Simulation summary

r2SCAN+D3(BJ) gives hexagonal Ba2AgAuSb2 (barium silver gold antimonide) in #187 a theoretical energy band gap of 0.00 eV.
DFT-PBEsol predicts that ZnS in P63mc (+0.75% uniaxial strain along [0001]) has a conduction-band effective mass of 0.17 mₑ. Measurements on unstrained ZnS (hexagonal (C6v)) find an electron mass of 0.28 m_e (single crystal).
DFT-HSE06 gives rhombohedral PbGeMo2Te6 in #146 a theoretical energy band gap of 0.00 eV.
DFT-PBEsol gives trigonal Cu2OSe in #156 a density of states within about 0.4 eV of the Fermi energy of 0.456 states/eV per atom.
DFT-PBEsol predicts that TiSi2O6 in C222 has a lowest optical-branch frequency at the BZ center (negative for an imaginary mode) of -51.68 cm^-1, a direction-averaged optical dielectric constant of 2.766 and a long-wavelength index of refraction (isotropic average) of 1.663.
GW (G₀W₀@PBE) gives cubic perovskite sodium metatantalate ((001) plane strained biaxially by +1%) a theoretical minimum direct band gap of 4.323 eV. In experiments on unstrained NaTaO3 (orthorhombic perovskite, Pnma), the band gap is 4.0 eV.
DFT-PBEsol gives monoclinic BaSb2 (barium antimonide) in #11 (+1.2% [001] uniaxial strain) a longest Sb–neighbour distance in the first coordination sphere of 2.935 angstrom and a mean transverse normal strain of -0.348 %.
DFT-PBE predicts that L10 FePd in P4/mmm has a density of states within about 0.2 eV of the Fermi energy of 0.690 states/eV per atom, an avg. Fermi velocity v_F of 4.634 10⁵ m/s, a spin polarisation of the electronic states near the Fermi level of -61.86 %, a largest local magnetic moment (spin contribution) of 2.963 μ_B and an energy relative to the CuPt-type phase of -71.71 meV atom⁻¹. In the lab, FePd (P4/mmm) shows an ordered moment of 3.01 μB (for Fe, extrapolated from room temperature to 0 K, by neutron diffraction).
DFT-PBEsol predicts that orthorhombic sodium metaniobate in #38 (-1% [010] uniaxial strain) (remark: doubtful) has a harmonic mean of the directional hole effective masses of 1.611 mₑ.
DFT-PBE predicts that CO2 in P6222 has a V/N of 8.3 Å³/atom. Experimentally, CO2 (Pa-3) has a volume of 14.82 Å³/atom (150 K, diffraction).
HSEsol predicts that monoclinic La2ScInO6 (lanthanum scandium indium oxide) in #14 ((001) plane strained biaxially by +1.2%) has a theoretical energy band gap of 5.78 eV.
HSEsol predicts that orthorhombic BiBaO2Cl in #63 has a theoretical energy band gap of 4.33 eV. Experiment gives BiBaO2Cl (Cmcm) a band gap of 3.71 eV (powder, UV-vis diffuse reflectance).
GW (G₀W₀@PBE) predicts that monoclinic ZrPtS4 (zirconium platinum sulfide) in #10 ((100) plane strained biaxially by -4.5%) (remark: doubtful: the step to a band edge, which was taken from another method's bands, may not hold here) has a theoretical energy band gap of 0.91 eV.
HSEsol gives a nanosheet of indium(II) sulfide (in the unit cell of InSe) an ionisation energy of 6.74 eV.
DFT-PBEsol gives orthorhombic CdPb5S6 (cadmium lead sulfide) in #35 (remark: doubtful: the gap is so narrow that the bands may be inverted) a conduction-band effective mass of 0.24 mₑ.
Stillinger-Weber (force field) predicts that rhombohedral ZnCdSeTe in #160 (remark: without LO-TO splitting) has an ω_max(Γ) of 297 cm^-1.